Within PBEsol, Nb₃Au₂ [I4/mmm, no. 139] is found to have a length of lattice vector a of 3.371 Å, a length of lattice vector c of 15.15 Å, a D_calc of 12.98 g/cm3, a mean nearest-neighbour (NN) spacing of 2.821 Å and a shortest nearest-neighbor distance of 2.819 Å. In the lab, Nb3Au2 (I4/mmm) shows a = 3.38, c = 15.18 Å (diffraction).
a Ba₂Te₃(110) slab [I4₁md, no. 109] (7.0 Å thick) was studied in HSE06, where its E_vac − E_CBM equals 3.21 eV.
Within r²SCAN, a wurtzite ZnSe(10-10) slab (7.0 Å thick) is found to have a mean nearest-neighbour (NN) spacing of 2.376 Å, a distance between the top and bottom atomic planes of the slab of 5.048 Å and a shortest nearest-neighbor distance of 2.333 Å.
Within PBE, a Ca₂SrPBi(110) slab [P4/mmm, no. 123] (12.3 Å thick) is found to have a VBM depth below vacuum of 3.62 eV.
Within MACE-MPA-0 (machine-learned potential), a NbWCr₂N₂(100) slab [P4/nmm, no. 129] (4.5 Å thick) is found to have a surface formation energy of 2.59 J/m².
Cs2CrFeCl6 [C2/m] was studied in vdW-DF (remark: doubtful), where its N(E) within ~0.4 eV of E_F equals 0.496 states/eV per atom and its electron spin polarization in an energy window around E_F equals -8.23 %.
chalcopyrite CaGeN₂ was studied in HSE06@PBE, where its calculated smallest valence-to-conduction band gap at the same k-point equals 4.064 eV.
a marcasite-type CuSe₂(001) slab (9.5 Å thick) was studied in PBE, where its calculated energy gap equals 0.00 eV. In experiments on bulk CuSe2 (phase not stated), the band gap is 0 eV (a metal, no gap).